Crystal & Symmetry & System & Theory & Result & experiment \\
\hline
NiAs-type MgTe & P63/mmc & - & HSE06 & calculated Eg^dir 2.72 eV & MgTe (F-43m): band gap 3.6 eV \\
sphalerite-type CdTe & - & elements: metals & r2SCAN & energy cost of the most favourable interchange of two atoms of different species 4.89 eV & - \\
wadsleyite (Mg2SiO4) & Imma & N on O's site & r2SCAN, against HSE06's band edges & donor level below the CBM 5.28 eV; acceptor level above the VBM 3.00 eV; N defect level depth (deepest level) 3.00 eV & - \\
BiCo6Sc12 & Im-3 & - & r2SCAN & bulk elastic modulus 83 GPa & - \\
CdBe4Te5 & Imm2 & - & DD-RSH-CAM with spin-orbit coupling & calculated E_gap 2.40 eV & - \\
Pd9Rh26Nb9 & Cm & - & PBEsol & volumetric mass density 11.79 g/cm³; formation energy with respect to competing phases 29 meV atom⁻¹; DOS at the Fermi level 0.72 per eV per atom & - \\
Yb2NiZnSn2 & Pmc21 & (011) surface & r2SCAN & r2SCAN E_ads(NH3, molecular) -0.98 eV & - \\
Ge2MoN4 & P21/m & - & HSE06 & calculated Eg^dir 1.46 eV; calculated band gap with SOC 1.21 eV & - \\